Computed values

LiF (Fm-3m), at 6 GPa by HSE06@PBE → computed bandgap energy 12.15 eV; vs lab value: LiF (Fm-3m) at ambient pressure: band gap = 13.6 eV (direct)
L12 NiAu3, +1.5% [110] uniaxial strain by MACE-MPA-0 (machine-learned potential) → cell volume per atom 16.4 A^3/atom
orthorhombic CoNiGeSi (#47) by DFT-PBEsol → maximum distance from Ge to its first-shell neighbors 2.462 Å
orthorhombic InAl3P3As (#25) by MACE-MPA-0 (machine-learned potential) → ΔEf -0.48 eV atom⁻¹
ε-InSe (#187), -1.5% (0001) biaxial strain by DFT (LDA) → computed bandgap energy 0.42 eV; vs lab value: unstrained InSe (P-6m2): band gap = 1.31 eV (4 K, near-band-edge photoluminescence peak)
rocksalt InN (#225), under an applied pressure of 3 GPa by GFN1-xTB (tight binding) → Hill shear modulus 77.51 GPa, aggregate Young's modulus Y (VRH) 196.2 GPa, H − HWZ 69.47 meV/atom
orthorhombic MgZn2O3 (#44), under an applied pressure of 5 GPa by vdW-DF-cx → computed lowest direct bandgap 1.667 eV; vs lab value: MgZn2O3 (alloy, P63mc): band gap = 3.99 eV (film, optical transmission)
rhombohedral Cd2AsCl (#160), +2.4% (0001) biaxial strain by WC → energy relative to the unstrained structure 9.682 meV/atom, average in-plane stress (tensile positive) 2.266 GPa
rhombohedral Cs2CdS2O6 (#166) by DFT-PBEsol (remark: doubtful) → reciprocal of the direction-averaged inverse hole effective mass 5.309 m₀
orthorhombic Ge3Si5 (#38) by PBE0 → computed bandgap energy 1.53 eV
rhombohedral ZnGaPS (#160), (0001)-plane biaxial strain: -1.5%, cell clamped out of plane by LDA (VWN) → computed bandgap energy 1.66 eV
rhombohedral H2TaBiS6 (#146) by DFT-PBE → density of states within about 0.2 eV of the Fermi energy 0.599 states/eV per atom
MgHgI4 (P-4m2), +1.5% biaxial strain in the (001) plane, other dimensions held by PBE+D3(BJ) → mean nearest-neighbor separation 2.799 Å, minimum first-shell coordination distance d_min of I 2.757 Å, maximum distance from I to its first-shell neighbors 2.842 Å
AgAl (P-6m2), -0.8% biaxial strain in the (0001) plane by EAM (force field) (remark: doubtful: it relaxed to a cell whose proportions differ from the given one's by over 8%) → cell volume per atom 16.7 A^3/atom; vs lab value: unstrained AgAl (R-3m): volume = 17.18 Å³/atom (diffraction)
cubic Cs3LuBr6 (#225), under an applied pressure of 1 GPa by DFT-r2SCAN (remark: doubtful) → reciprocal of the direction-averaged inverse hole effective mass 2.432 m₀
tetragonal AlPO4 (#82), +2% (001) biaxial strain by DFT-PBEsol (remark: without LO-TO splitting) → top zone-centre optical mode 1100 cm-1
orthorhombic Pb2HgTe3 (#44) by PET-OMat-S (machine-learned potential) → Hill shear modulus 10.59 GPa, aggregate Young's modulus Y (VRH) 26.61 GPa, Poisson's ratio (Voigt–Reuss–Hill average) 0.256, isotropic aggregate VP 2.017 km/s, isotropic aggregate VS 1.155 km/s, Debye temperature from elastic constants 117.0 K
cubic Ba2TiNbO6 (#225), under an applied pressure of 8 GPa by DFT-PBEsol → density of states within about 0.2 eV of the Fermi energy 0.201 states/eV per atom
trigonal Ga2CS (#156), +1% (0001) biaxial strain by DFT-PBE (remark: doubtful) → computed lowest direct bandgap 1.003 eV
rhombohedral LiSbO3 (#148) by DFT-PBEsol → computed bandgap energy 2.95 eV
orthorhombic TiWAl4 (#38) by DFT (LDA) → ΔEf -0.23 eV atom⁻¹
orthorhombic MnFe2Pd4Ni5 (#25), -1.2% (100) biaxial strain by DFT-PBEsol → cell volume per atom 12.1 A^3/atom
monoclinic Hg2ZnTe3 (#5), +1% (001) biaxial strain by RPBE+D3 (remark: doubtful) → reciprocal of the direction-averaged inverse hole effective mass 0.524 m₀
orthorhombic Cu3TaSe2S2 (#35), +2% (001) biaxial strain by DFT (LDA) → cell volume per atom 20.8 A^3/atom
CaF2-type PtGa2, fixed PtAl2 cell by DFT-r2SCAN → computed bandgap energy 0.00 eV; vs lab value: unstrained PtGa2 (CaF2 type, Fm-3m): band gap = 0 eV (a metal, no gap)
trigonal AlBSb2 (#156) by DFT-PBE → mass density 4.844 g/cm3, mean nearest-neighbor separation 2.412 Å, a-axis length 4.031 Å, length of lattice vector c 6.855 Å, average distance from the Sb site to its first coordination shell 2.463 Å
cubic ZrN, under an applied pressure of 5 GPa by DFT-PBE → cell volume per atom 11.9 A^3/atom; vs lab value: ZrN (Fm-3m) at ambient pressure: volume = 11.99 Å³/atom (diffraction)
cubic LaAlO3, uniaxial strain ∥ [001]: -3%, transverse dimensions constant by HSE06@PBE → computed bandgap energy 4.92 eV; vs lab value: unstrained LaAlO3 (R-3c): band gap = 5.6 eV (single crystal, optical measurement)
CsLaNF (R3m), -1.5% uniaxial strain along [11-20] by DFT-PBE → computed bandgap energy 1.48 eV
hexagonal MoSeS (#187), -0.75% (0001) biaxial strain by PBE+D3(BJ) → a-axis length 3.187 Å, length of lattice vector c 24.89 Å, mass density 6.278 g/cm3, mean nearest-neighbor separation 2.449 Å, minimum first-shell coordination distance d_min of Se 2.512 Å, maximum distance from Se to its first-shell neighbors 2.519 Å
tetragonal RuCuAl2 (#123), -3% (100) biaxial strain by DFT-r2SCAN (remark: without LO-TO splitting) → top zone-centre optical mode 455 cm-1
willemite-II Si3N4 (I-43d) by DFT-PBE → cell volume per atom 9.8 A^3/atom; vs lab value: Si3N4 (P63/m): volume = 10.39 Å³/atom (200 K, diffraction)